First-principles data

Q: What does MACE-MPA-0 (machine-learned potential) give for the Y-Zn-Al-Ga compound Y2Zn4AlGa3 [C222]?
A: The bulk modulus is 85 GPa.

Task: estimate the r²SCAN result for Ag3TeSe3Br [R3m].
Answer: CBM effective mass 0.21 m_e

As measured, LiNb3O8 (P21/c) at ambient pressure has a band gap of 3.71 eV (powder, diffuse reflectance).
Task: estimate the optB88-vdW result for lithium triniobate [Cm] (at 2 GPa).
Answer: calculated direct band gap 2.387 eV

Q: What does SevenNet-0 (machine-learned potential) give for InB4N5 [Imm2]?
A: The bulk modulus is 307 GPa.

Q: What does r²SCAN give for the titanium tungsten molybdenum silicide TiW2MoSi8 [Cmmm]?
A: The volume per atom is 14 Å³ per atom.

Q: What does HISS give for the Sr-Ru-Pt compound Sr8RuPt3 [Pm-3m] (remark: without LO-TO splitting)?
A: The top zone-centre optical mode is 149 cm⁻¹.

Q: What does PBEsol give for the Mn-Fe compound Mn3Fe5 [R32] (remark: doubtful: the cell isn't fully relaxed)?
A: The alloy formation energy referenced to the Pm-3n phases of manganese and iron is 43.67 meV atom⁻¹, the VRH Poisson's ratio is 0.327, the longitudinal wave speed cL in a polycrystal is 6.429 km s⁻¹, the transverse acoustic velocity vT in polycrystalline form is 3.259 km s⁻¹ and the Debye characteristic temperature from elastic data is 497.9 K.

Q: What does GW (G₀W₀@r²SCAN) give for Mg3ZnO2S2 [Pmm2]?
A: The calculated electronic band gap is 3.4 eV.

Q: What does optB88-vdW give for Ta6MoW3 [Amm2] (remark: doubtful: it includes the strain energy of another functional's geometry)?
A: The ΔEf is -0.1 eV per atom.

Task: estimate the r²SCAN result for MgZrAu2 [P63/mmc].
Answer: volume per atom 19 Å³ per atom

Task: estimate the PBEsol result for the Zr-Pt-Cu compound ZrPtCu2 [Cmcm].
Answer: bulk modulus 157 GPa

Task: estimate the PET-OMat-S (machine-learned potential) result for the magnesium molybdenum silicide MgMo2Si2 [P4/mbm].
Answer: elastic stiffness c44 106.4 GPa, VRH Poisson's ratio 0.255, longitudinal wave speed cL in a polycrystal 7.020 km s⁻¹, transverse acoustic velocity vT in polycrystalline form 4.026 km s⁻¹ and Debye characteristic temperature from elastic data 542.3 K

Q: What does HSE06 give for the cesium rubidium tin fluoride CsRbSn2F6 [Pm] (with the lattice vectors of CsRbGe2F6)?
A: The calculated electronic band gap is 3.3 eV.

Task: estimate the HSE06 result for K2Li2SeTe [P4mm].
Answer: elastic stiffness c33 35.30 GPa, elastic stiffness c44 12.56 GPa, VRH Poisson's ratio 0.240, longitudinal wave speed cL in a polycrystal 3.720 km s⁻¹, transverse acoustic velocity vT in polycrystalline form 2.176 km s⁻¹ and Debye characteristic temperature from elastic data 238.9 K

Q: What does PBEsol+SOC give for the Ti-Ag-Au compound TiAg2Au [I4/mmm]?
A: The mean density of states in a window of roughly ±0.2 eV centred on EF is 0.833 states/eV per atom, the maximum local spin moment is 0.287 Bohr magnetons and the maximum absolute local orbital moment is 0.027 Bohr magnetons.

Q: What does HSE06 give for the calcium lanthanum sulfide Ca2LaS3 [P-3m1]?
A: The ΔEf is -2.3 eV per atom.

Q: What does HSE03 give for the tantalum aluminum carbide Ta3AlC [Cmcm] (with the lattice vectors of Ta3GaC)?
A: The mean density of states in a window of roughly ±0.2 eV centred on EF is 0.318 states/eV per atom.

In experiments on NbSe2 (P63/mmc) at ambient pressure, the band gap is 0 eV (a metal, no gap).
Task: estimate the HSE06+D3(BJ) result for 1T-niobium diselenide (at 8 GPa).
Answer: calculated electronic band gap 0.0 eV

Q: What does SevenNet-0 (machine-learned potential) give for Co6Zn3Si2Ge [Cmmm] ((001) biaxial strain, ε = -1%) (remark: without LO-TO splitting)?
A: The top zone-centre optical mode is 364 cm⁻¹.

Task: estimate the r²SCAN result for the francium zinc fluoride Fr2ZnF5 [P4/mmm].
Answer: volume per atom 23 Å³ per atom

Task: estimate the LAK result for the Cd-Rh-Ni-Pb compound CdRhNiPb [F-43m].
Answer: volume per atom 18 Å³ per atom

Task: estimate the r²SCAN result for Cu2CdGeTe4 [I-42m].
Answer: ΔEf -0.2 eV per atom

Q: What does PBEsol give for La2PtAgZn4 [Amm2]?
A: The Debye characteristic temperature from elastic data is 224.9 K.

Q: What does TM give for Al2SbAs [P4/mmm] (+2.4% uniaxial strain along [110])?
A: The volume per atom is 21 Å³ per atom.

Task: estimate the WC result for the Ni-Au-In compound NiAu2In [P4/mmm].
Answer: mean density of states in a window of roughly ±0.2 eV centred on EF 0.587 states/eV per atom and average vF 5.727 10⁵ m/s

Task: estimate the r²SCAN+rVV10 result for the yttrium cobalt germanide YCoGe [P4/nmm].
Answer: mean density of states in a window of roughly ±0.4 eV centred on EF 0.785 states/eV per atom

Q: What does SevenNet-0 (machine-learned potential) give for the Sr-Ag-Ga compound SrAg2Ga [R-3m] (under uniaxial strain of +0.8% in the [1-100] direction)?
A: The lowest ω_opt(Γ) (< 0 if imaginary) is 54.11 cm⁻¹.

Q: What does LDA give for Cs3RbTe2 [P-4m2] (+1.5% biaxial strain in the (001) plane)?
A: The E_strained − E_unstrained is 1.410 meV atom⁻¹ and the half-trace of the in-plane stress tensor (compression negative) is 0.300 GPa.

Q: What does PET-OMat-S (machine-learned potential) give for In4GaAsBi4 [R3m]?
A: The bulk modulus is 33 GPa.

Q: What does r²SCAN+D3(BJ)-ATM give for FrCs5H2F4 [C2/m]?
A: The CBM effective mass is 0.48 m_e.

Q: What does GW (G₀W₀@r²SCAN) give for the magnesium zinc oxide Mg3Zn2O5 [R-3m] (at 4 GPa)?
A: The calculated electronic band gap is 5.5 eV.

Task: estimate the HSE06 result for the In-Al-Bi compound InAlBi2 [R3m] (with the lattice vectors of InAlSb2).
Answer: calculated electronic band gap 0.0 eV